Calculated properties

compound & space group & system & functional & remark & result & measured \\
\hline
VFe2Pt2 & C2/m & -2% uniaxial strain along [010] & DFT-r2SCAN & doubtful & magnetic moment per atom 0.9 μB per atom & - \\
UAl3 & Pm-3m & +2.25% uniaxial strain along [001], other dimensions held & PBEsol+SOC & not the ground state & D(E) averaged from about 0.2 eV below to about 0.2 eV above E$_{F}$ 1.619 states/eV per atom; largest local spin magnetic moment μ$_{spin}$ 1.523 μ_B; maximum absolute local orbital moment 1.657 μ_B & - \\
HZO & Cmmm, no. 65 & - & PET-OMat-S (machine-learned potential) & - & bulk modulus B$_{0}$ 203 GPa & - \\
FeRh$_{4}$ZnPb$_{2}$ & P4/mmm, no. 123 & - & DFT-PBEsol & - & bulk modulus B$_{0}$ 178 GPa & - \\
C$_{26}$H$_{16}$O$_{2}$ & P2$_{1}$/c, no. 14 & (010) biaxial strain, ε = +3% & r2SCAN+D3(BJ)-ATM & - & V/N 10 Å3/atom & unstrained C26H16O2 (P21/c): volume 10.26 Å³/atom (296 K, diffraction) \\
Y2V2O7 & Fd-3m & at 3 GPa & DFT-r2SCAN & - & magnetic moment per atom 0.2 μB per atom & - \\
InGa$_{4}$PSb$_{4}$ & I-4, no. 82 & - & DFT-r2SCAN & - & ΔE$_{f}$ -0.3 eV atom⁻¹ & - \\
Ba$_{2}$SrCu$_{3}$As$_{3}$ & R32, no. 155 & +0.5% uniaxial deformation along [11-20] & DFT-r2SCAN & - & lattice parameter a 7.415 Å; c-axis lattice parameter 27.41 Å; crystal density 5.920 g/cm^3; mean NN distance 2.749 Å; min. As–1NN distance 2.443 Å; distance from As to its farthest first-shell neighbor 2.498 Å & - \\
CaNi$_{3}$Si$_{2}$ & P6/mmm, no. 191 & - & SevenNet-l3i5 (machine-learned potential) & - & ΔE$_{f}$ -0.6 eV atom⁻¹ & - \\
Hg$_{4}$Zn$_{2}$SeTe$_{5}$ & Cm, no. 8 & - & HLE16 & - & calculated E$_{g}$ 0.3 eV & - \\
Be$_{2}$Zn$_{3}$SSe$_{4}$ & I-4m2, no. 119 & - & PET-MAD-S 1.6 (machine-learned potential) & - & VRH shear modulus G 39.67 GPa; modulus of elasticity (Hill average) 99.93 GPa; stiffness matrix element C11 127.0 GPa; stiffness matrix element C12 26.87 GPa; stiffness matrix element C13 52.16 GPa; stiffness matrix element C33 107.1 GPa & - \\
Nb2MoRu4Ag & P4/mmm & -3% biaxial strain in the (001) plane & MACE-MPA-0 (machine-learned potential) & doubtful: it relaxed to a cell whose proportions differ from the given one's by over 8% & strain energy 13.80 meV per atom; average in-plane stress (σ$_{xx}$ + σ$_{yy}$)/2 (tensile > 0) -4.444 GPa & - \\